{"compound": "trigonal Cd3S2Se", "space_group": "P3m1", "system": "(11-20) surface plane, thickness t = 8.5 Å", "method": "HSE06@PBE", "theoretical smallest valence-to-conduction band gap at the same k-point [eV]": 2.336}
{"compound": "zincblende AlAs", "system": "(110) surface plane, thickness t = 12.0 Å", "method": "HSE06@PBE", "theoretical smallest valence-to-conduction band gap at the same k-point [eV]": 2.283, "measured": "bulk AlAs (zincblende, F-43m): smallest direct gap = 3.02 eV (300 K)"}
{"compound": "monoclinic NbLuO4", "space_group": "P2/c", "system": "(001) surface plane, thickness t = 7.8 Å", "method": "HSE06@PBE", "theoretical smallest valence-to-conduction band gap at the same k-point [eV]": 5.577}
{"compound": "Cd2ZnSTe2", "space_group": "P3m1", "method": "r2SCAN meta-GGA", "theoretical smallest valence-to-conduction band gap at the same k-point [eV]": 0.739}
{"compound": "orthorhombic ordered Ga0.5Al0.5N", "space_group": "Pmc2_1", "system": "(010) surface plane, thickness t = 5.5 Å", "method": "HSE06@PBE", "theoretical smallest valence-to-conduction band gap at the same k-point [eV]": 3.554}
{"compound": "rhombohedral ordered Ga0.8Al0.2P", "space_group": "R3m", "system": "(11-20) surface plane, thickness t = 7.7 Å", "method": "HSE03", "theoretical smallest valence-to-conduction band gap at the same k-point [eV]": 2.158}
{"compound": "orthorhombic ZrGe2SiO8", "space_group": "Cmmm", "system": "(100) surface plane, thickness t = 9.3 Å", "method": "SCAN", "theoretical smallest valence-to-conduction band gap at the same k-point [eV]": 1.407}
{"compound": "rutile-type SiO2", "system": "(100) surface plane, thickness t = 8.5 Å", "method": "PBE0@PBE", "theoretical smallest valence-to-conduction band gap at the same k-point [eV]": 7.265, "measured": "bulk SiO2 (P42/mnm): optical gap = 8.75 eV (single crystal, 290 K, optical absorption threshold)"}
{"compound": "Ga3P2As", "space_group": "P3m1", "system": "(11-20) surface, 7.9 Å film", "method": "HSE06@PBE", "theoretical smallest valence-to-conduction band gap at the same k-point [eV]": 2.278}
{"compound": "chalcopyrite GaCuS2", "method": "PBEsol+D3", "theoretical smallest valence-to-conduction band gap at the same k-point [eV]": 1.069, "measured": "band gap = 2.4 eV (chalcopyrite)"}
{"compound": "monoclinic Zn6SeTe5", "space_group": "C2", "system": "(100) surface plane, thickness t = 12.7 Å", "method": "HSE06@PBE", "theoretical smallest valence-to-conduction band gap at the same k-point [eV]": 2.449}
{"compound": "InAl2P2As", "space_group": "Imm2", "system": "(100) surface, 8.0 Å film", "method": "HSE06 hybrid DFT", "theoretical smallest valence-to-conduction band gap at the same k-point [eV]": 2.305}